[r2SCAN meta-GGA] TaCrNiB2 (space group Imm2): volume per atom = 9.9 Å3/atom
[HSE06 hybrid DFT] Th4TiGe4MoN14 (space group Cm): volume per atom = 14.1 Å3/atom
[r2SCAN meta-GGA] cubic MgHf6N8 (space group No. 225): volume per atom = 11.8 Å3/atom
[r2SCAN meta-GGA] orthorhombic LiCaBr5 (space group No. 62): volume per atom = 30.9 Å3/atom
[r2SCAN meta-GGA] monoclinic Ti2N2F (space group No. 15): volume per atom = 11.0 Å3/atom
[r2SCAN meta-GGA] tetragonal TbNi2Si2 (space group No. 139): volume per atom = 14.8 Å3/atom; vs lab value: volume = 14.95 Å³/atom (diffraction)
[r2SCAN meta-GGA] hexagonal BiW3Se6 (space group No. 187): volume per atom = 23.8 Å3/atom
[r²SCAN+rVV10] rhombohedral TiSnSi2Se6 (space group No. 146): volume per atom = 24.8 Å3/atom